First-principles data

SrLaCuRuO6 [Pc]; r2SCAN+U; main component Vzz of the EFG tensor at Ru 4.06 ×10²¹ V/m²; asymmetry parameter of the electric field gradient at Ru 0.14; Ru quadrupolar coupling magnitude 45.1 MHz; maximum ruthenium nuclear quadrupole resonance (NQR) frequency 13.5 MHz
In3O3N [Ima2]; r2SCAN; main component Vzz of the EFG tensor at N 3.52 ×10²¹ V/m²; asymmetry parameter of the electric field gradient at N 0.47; N quadrupolar coupling magnitude 1.74 MHz; maximum nitrogen nuclear quadrupole resonance (NQR) frequency 1.51 MHz
Ca8Sb5As [I-4]; r2SCAN+rVV10; main component Vzz of the EFG tensor at As 4.41 ×10²¹ V/m²; asymmetry parameter of the electric field gradient at As 0.00; As quadrupolar coupling magnitude 33.2 MHz; maximum arsenic nuclear quadrupole resonance (NQR) frequency 16.6 MHz
zinc oxide (ZnO) [Pbca]; r2SCAN; main component Vzz of the EFG tensor at Zn 4.67 ×10²¹ V/m²; asymmetry parameter of the electric field gradient at Zn 0.17; Zn quadrupolar coupling magnitude 13.8 MHz; maximum zinc nuclear quadrupole resonance (NQR) frequency 4.11 MHz; main component Vzz of the EFG tensor at O -1.50 ×10²¹ V/m²; asymmetry parameter of the electric field gradient at O 0.25 [measured: ZnO (P63mc): quadrupole coupling 2.406 MHz (for Zn, for ⁶⁷Zn, at 296 K, by nuclear magnetic resonance, on a single crystal)]
Mg4Rh2Bi5 intermetallic [P2/m]; r2SCAN; main component Vzz of the EFG tensor at Rh -2.03 ×10²¹ V/m²; asymmetry parameter of the electric field gradient at Rh 0.95
Mg3Pt2Ag intermetallic [P4/mmm]; r2SCAN; main component Vzz of the EFG tensor at Ag 4.30 ×10²¹ V/m²; asymmetry parameter of the electric field gradient at Ag 0.00
iridium monoboride (IrB) [Cmcm]; r2SCAN; main component Vzz of the EFG tensor at B 0.36 ×10²¹ V/m²; asymmetry parameter of the electric field gradient at B 0.83; B quadrupolar coupling magnitude 0.349 MHz; maximum boron nuclear quadrupole resonance (NQR) frequency 0.194 MHz
HfZrZn2 [P4/mmm]; r2SCAN; main component Vzz of the EFG tensor at Hf 1.78 ×10²¹ V/m²; asymmetry parameter of the electric field gradient at Hf 0.00; Hf quadrupolar coupling magnitude 145 MHz; maximum hafnium nuclear quadrupole resonance (NQR) frequency 31.0 MHz; main component Vzz of the EFG tensor at Zr -0.78 ×10²¹ V/m²; asymmetry parameter of the electric field gradient at Zr 0.00